Computed values

Formula; Symmetry; Case; Theory; Remark; Result; expt.
Mo₃ReS₈; Pmm2, No. 25; biaxially strained by -3% in the (010) plane; PBE+D3(BJ); -; volume 16.3 Å³/atom; -
TiBiAl2O6; R3; on the lattice of TiBiFe2O6; DFT-PBE; -; largest spin moment on one atom 0.669 μB; -
HfWO₅; I4mm, No. 107; under 2.5 GPa pressure; DFT-PBE; -; theoretical band gap 1.59 eV; -
KScSn₂O₆; P4/mmm, No. 123; -; DFT-HSE06; -; theoretical band gap 2.67 eV; -
LiPZr₂O₆; P4/mmm, No. 123; -; WC; doubtful: the gap is so narrow that the bands may be crossed or inverted; theoretical smallest direct gap 0.704 eV; -
Fe₇Co₅Ni₂; P2/m, No. 10; [001] axis strained uniaxially by +1%; EAM (force field); -; volume 11.4 Å³/atom; -
wurtzite gallium nitride; -; -; DFT (LDA); -; volume 11.1 Å³/atom; volume = 11.52 Å³/atom (diffraction)
BaCaVO₄; I4mm, No. 107; using the SrCaVO₄ cell parameters; DFT-PBE; -; "density of states within about 0.2 eV of the Fermi level 0.312 states/eV per atom; spin polarisation near the Fermi level 81.48 %; largest spin moment on one atom 0.722 μB"; -
Ag₂ZnCrF₇; Imma, No. 74; -; PBE+U; -; volume 14.1 Å³/atom; -
Ta₃W₂C₅; Immm, No. 71; -; DFT-PBE; -; density of states within about 0.2 eV of the Fermi level 0.394 states/eV per atom; -
C₂Si; P3m1, No. 156; biaxially strained by -1.2% in the (0001) plane; DFT-PBE; -; "lowest optical phonon at the zone centre (negative if imaginary) 226.9 cm⁻¹; mean electronic relative permittivity 7.039; long-wavelength refractive index (mean over directions) 2.653; birefringence (extraordinary less ordinary index) -0.017"; -
Sr2SiCO6; R32; -; SevenNet-l3i5+D3(BJ) (machine-learned potential); -; bulk modulus 59 GPa; -
alpha-V2O5; Pmmn; -; PBE0; -; theoretical band gap 4.11 eV; band gap = 2.23 eV
Ga₃ScB₂N₆; P3m1, No. 156; -; vdW-DF-C09; doubtful: it includes the strain energy of another functional's geometry; energy of formation -0.37 eV/atom; -
MnCo; P6̄m2, No. 187; using the TiCo cell parameters; DFT-PBEsol; -; "density of states within about 0.2 eV of the Fermi level 1.326 states/eV per atom; mean Fermi velocity 2.412 10⁵ m/s; spin polarisation near the Fermi level 7.19 %; largest spin moment on one atom 3.103 μB"; -
PbZrO3; Pnma; -; DFT-PBE; -; energy of formation -2.48 eV/atom; -